Computed values

lanthanum aluminum phosphide La3AlP (Pm-3m) by DFT-PBEsol → D_calc 4.721 g/cm³, ⟨d_NN⟩ 2.981 angstrom, lattice parameter along the a axis 5.507 angstrom, P-site bond length averaged over the 6 nearest neighbours 2.753 angstrom
WMo2 intermetallic (P-3m1), uniaxial strain ε = +2.4% along [0001] by DFT-PBE → density of states within about 0.2 eV of the Fermi energy 0.551 states/eV per atom, avg. Fermi velocity v_F 7.632 10⁵ m/s
PbZn2SeTe2 (Cm) by DFT-PBEsol (remark: without LO-TO splitting) → highest optical phonon frequency at Γ 203 1/cm
zirconium titanium molybdenum silicide ZrTiMo2Si4 (Pmm2) by PET-OMat-S (machine-learned potential) → E_form -0.3 eV per atom
luzonite AlGa3As4 by DFT-PBEsol → mean atomic volume 23 Å3/atom
SnSi11 (P3m1) by DFT (LDA) → E_form 0.1 eV per atom
indium gallium nitride InGaN2 (I-42d) by HSE03 → calculated minimum direct band gap 1.162 eV; vs experiment: In0.5Ga0.5N (alloy, wurtzite, P63mc): band gap = 1.75 eV (film, 295 K, optical absorption)
lithium titanium oxide LiTiO3 (P4mm) by DFT (r2SCAN) → density of states within about 0.2 eV of the Fermi energy 0.483 states/eV per atom